Computed values

Ru3CuAl4 (Cmmm) was studied in r²SCAN, where its volume per atom equals 13.3 Å^3/atom.
Within r²SCAN, Ga₂Al₄AsBi₅ (No. 156) is found to have a volume per atom of 30.5 Å^3/atom.
Within PBEsol, scheelite-type NaO4I (I41/a) (-0.5% biaxial strain in the (001) plane) is found to have a volume per atom of 13.8 Å^3/atom. In the lab, unstrained NaO4I (I41/a) shows a volume of 14.18 Å³/atom (diffraction).
Cs3Tl2GaO6 (C2/m) (-0.75% biaxial strain in the (010) plane) was studied in r²SCAN, where its volume per atom equals 17.0 Å^3/atom.
Fe2Ni3Cu (P4/mmm) (-0.75% biaxial strain in the (110) plane) was studied in SevenNet-0 (machine-learned potential), where its volume per atom equals 11.4 Å^3/atom.
Within HSE06, MgBe3Se4 (P-43m) is found to have a volume per atom of 19.2 Å^3/atom.
SnGeSi₆ (No. 82) (under biaxial strain of +2.4% in the (100) plane) was studied in PBEsol, where its volume per atom equals 22.5 Å^3/atom.
Within MACE-MPA-0 (machine-learned potential), intermetallic Pt₃RuNi₄ (No. 25) is found to have a volume per atom of 13.3 Å^3/atom.
anticotunnite lithium oxide was studied in r²SCAN, where its volume per atom equals 7.6 Å^3/atom. Experiment gives Li2O (Fm-3m) a volume of 8.18 Å³/atom (diffraction).
intermetallic Ca₂Pd₃AgGa₄ (No. 115) (under biaxial strain of -1% in the (001) plane) was studied in PET-OMAD-S (machine-learned potential), where its volume per atom equals 18.7 Å^3/atom.
intermetallic MoCo₄Pt (No. 216) (under biaxial strain of +3% in the (001) plane) was studied in PBEsol, where its volume per atom equals 12.0 Å^3/atom.
Within r²SCAN, BaY2N2 (I4/mmm) is found to have a volume per atom of 22.6 Å^3/atom.
Nb₆C₅S (No. 162) was studied in r²SCAN, where its volume per atom equals 12.0 Å^3/atom.
Within PBEsol, WIn2OF5 (I4mm) is found to have a volume per atom of 18.1 Å^3/atom.
CuFe₂Si (copper iron silicide) (No. 225) was studied in BEEF-vdW, where its volume per atom equals 11.2 Å^3/atom.
intermetallic RhCo₃Al₄ (No. 123) (+2.25% uniaxial strain parallel to [001]) was studied in PBEsol, where its volume per atom equals 11.8 Å^3/atom.
Within HSE06+D3, C6H6BIO2 (P-1) (at 0.5 GPa) is found to have a volume per atom of 11.5 Å^3/atom. Measurements on C6H6BIO2 (P-1) at ambient pressure find a volume of 12.37 Å³/atom (193 K, diffraction).
Within rVV10, C₄H₄N₈ (No. 14) is found to have a volume per atom of 10.1 Å^3/atom. Experiment gives it a volume of 10.18 Å³/atom (100 K, diffraction).
Within optB88-vdW, TiNbGe2Si2 (C2) is found to have a volume per atom of 15.8 Å^3/atom.
NaAg₂AlF₆ (sodium silver aluminum fluoride) (No. 225) was studied in r²SCAN, where its volume per atom equals 12.3 Å^3/atom.
Within HSE06, intermetallic Fe₃PdNi₁₂ (No. 123) is found to have a volume per atom of 11.5 Å^3/atom.
AgCdSbS4 (C2) (C2 order) was studied in PBEsol, where its volume per atom equals 23.8 Å^3/atom.
ZnHg₄Se₄Te (No. 44) (under biaxial strain of +2% in the (001) plane) was studied in PBEsol, where its volume per atom equals 29.0 Å^3/atom.
PbZrO3 (Amm2) was studied in PET-MAD-S 1.6 (machine-learned potential), where its volume per atom equals 14.6 Å^3/atom. Experiment gives it a volume of 14.36 Å³/atom (diffraction).